First-principles data

NiAs-type NiSb, compare: elements by DFT-PBE -> equilibrium volume V_0 (GGA-PBE) 17.65 Å^3/atom, ΔE_f (PBE) -0.259 eV per atom; vs experimental value: volume = 17.28 Å³/atom (diffraction), formation enthalpy = -66.2 kJ/mol, or -0.343 eV/atom (NiAs type, 298 K)
Sr2ZnO2Cl2 in I4/mmm, No. 139 by r2SCAN+rVV10 -> theoretical minimum direct band gap 4.07 eV
RhGeSi2As3 in P1 by mBJ -> theoretical offset of the smallest direct gap above E_g from the modified Becke–Johnson (mBJ) potential 0.48 eV
Cs2HgTe2 in I4/mmm by DFT-HSE06 -> theoretical minimum direct band gap 2.48 eV
hafnon (HfSiO4) by a calculation of effective masses (r2SCAN on HSE06's structure, without spin-orbit coupling) -> minimum eigenvalue of the hole effective-mass tensor 1.89 m₀, effective hole mass m_h* along the direction of largest mass 6.03 m₀, VB1–VB2 splitting at the VBM 0.56 eV, minimum CB to CB+1 separation ΔE_min around the CBM 0.00 eV, minimum splitting between the top two valence bands near the VBM 0.18 eV
TiTcRuSb in F-43m by r2SCAN+rVV10 -> average volume per atom 15.3 Å^3/atom
SrIrGe2 in Cmcm, No. 63 by DFT-r2SCAN -> average volume per atom 21.3 Å^3/atom
Rb2CN2 in C2/m, No. 12 by DFT-HSE06 -> theoretical minimum direct band gap 4.31 eV
BaAgPb in P-6m2, No. 187 by DFT-r2SCAN -> ρ(300 K) 69.3 μΩ·cm
LuHBr2 in R3m, No. 160 by r2SCAN+rVV10 -> theoretical band gap 3.99 eV
rock-salt SrPo by r2SCAN+rVV10 -> theoretical minimum direct band gap 2.34 eV
BaLa3Bi4 in Pm-3m, No. 221 by DFT-PBEsol -> Allen–Dynes logarithmic average frequency 7.9 meV, λ⟨ω²⟩ 28 meV²
Ba4Bi2O in I4mm by DFT-HSE06 -> average volume per atom 37.7 Å^3/atom
La2ThO4Te in P4/mmm, No. 123 by DFT-r2SCAN -> effective hole mass m_h* along the direction of largest mass 19.85 m₀, VB1–VB2 splitting at the VBM 1.47 eV, minimum CB to CB+1 separation ΔE_min around the CBM 0.31 eV, minimum splitting between the top two valence bands near the VBM 0.00 eV, energy separation between the CBM and the opposite-spin conduction band edge 0.00 eV, energy separation between the VBM and the opposite-spin valence band edge 0.00 eV
Zr(CN2)2 in Pbcn, No. 60 by r2SCAN+D4 -> average volume per atom 15.3 Å^3/atom
Cs2RbYF6 in Fm-3m, No. 225 by DFT-r2SCAN (remark: without LO-TO splitting) -> ω_max(Γ) 492 cm⁻¹
Sc2MoO6 in P312, No. 149 by r2SCAN+rVV10 with independent particles and HSE06's gap, at long wavelengths -> independent-particle birefringence Δn in the long-wavelength limit 0.084, zero-frequency IPA refractive index n(0) 2.35
BaMgSnS4 in I-4, No. 82 by vdW-DF-cx -> crystal density 3.58 g/cm^3
KZnVO4 in Cc, start: HSE06 by GW (G0W0@HSE06) -> theoretical band gap 6.42 eV
ScPt2Si in Cmcm by r2SCAN+rVV10 -> width of the photon-energy interval showing hyperbolic behaviour 0.08 eV, CIELAB chroma C*_ab 3, lightness L* 76, CIELAB a* 0.00, CIELAB b* -3, lowest of the three principal plasma energies 2.91 eV
RbH in Cmcm, No. 63 by DFT-r2SCAN -> average volume per atom 24.8 Å^3/atom; vs experimental value: RbH (Fm-3m): volume = 27.35 Å³/atom (298 K, diffraction)
Li2ZnTiO4 in I-4 by DFT-r2SCAN -> theoretical minimum direct band gap 5.06 eV
Ca2C in Pnma, No. 62 by DFT-HSE06 -> theoretical band gap 1.58 eV
rock-salt LaN in Fm-3m, (100) surface by r2SCAN+rVV10 -> ionisation energy 3.02 eV